Simulation summary

SnZrO3 in P4mm by DFT (PBEsol) (remark: without LO-TO splitting) -> maximum zone-center phonon frequency (no LO-TO splitting) 579 1/cm
monoclinic PtPd<sub>3</sub>Ge<sub>4</sub> in Pm by SevenNet-l3i5 (machine-learned potential) (remark: without LO-TO splitting) -> maximum zone-center phonon frequency (no LO-TO splitting) 206 1/cm
SnSi4C5 in R3m by DFT (PBEsol) (remark: without LO-TO splitting) -> maximum zone-center phonon frequency (no LO-TO splitting) 911 1/cm
tetragonal MoCo<sub>2</sub>Pt in P4/mmm by SevenNet-0 (machine-learned potential) (remark: without LO-TO splitting) -> maximum zone-center phonon frequency (no LO-TO splitting) 193 1/cm
hexagonal NaInBiH in P6<sub>3</sub>mc by PET-MAD-S 1.6 (machine-learned potential) (remark: without LO-TO splitting) -> maximum zone-center phonon frequency (no LO-TO splitting) 1505 1/cm
hexagonal Zr<sub>4</sub>CdC<sub>3</sub> in P6<sub>3</sub>/mmc by PET-OMAD-S (machine-learned potential) (remark: without LO-TO splitting) -> maximum zone-center phonon frequency (no LO-TO splitting) 606 1/cm
orthorhombic Sc<sub>6</sub>CrIr<sub>5</sub> in Immm by PET-OMat-S (machine-learned potential) (remark: without LO-TO splitting) -> maximum zone-center phonon frequency (no LO-TO splitting) 313 1/cm
monoclinic C<sub>4</sub>H<sub>4</sub>N<sub>8</sub> in P2<sub>1</sub>/c by rVV10 (remark: without LO-TO splitting) -> maximum zone-center phonon frequency (no LO-TO splitting) 3220 1/cm
phenanthrene (C<sub>14</sub>H<sub>10</sub>), P = 3 GPa by r2SCAN+D3(BJ) (remark: without LO-TO splitting) -> maximum zone-center phonon frequency (no LO-TO splitting) 3251 1/cm; vs expt.: C14H10 (P21) at ambient pressure: highest zone-centre phonon 3088 cm⁻¹ (295 K, Raman scattering)
hexagonal Zr<sub>6</sub>VSb<sub>2</sub> in P-62m by PET-OMat-S (machine-learned potential) (remark: without LO-TO splitting) -> maximum zone-center phonon frequency (no LO-TO splitting) 255 1/cm
MgZn4S4Se in Imm2 by PET-MAD-S 1.6 (machine-learned potential) (remark: without LO-TO splitting) -> maximum zone-center phonon frequency (no LO-TO splitting) 396 1/cm
cubic Mg<sub>6</sub>Si<sub>2</sub>NF in Fm-3m by PET-MAD-S 1.6 (machine-learned potential) (remark: without LO-TO splitting) -> maximum zone-center phonon frequency (no LO-TO splitting) 604 1/cm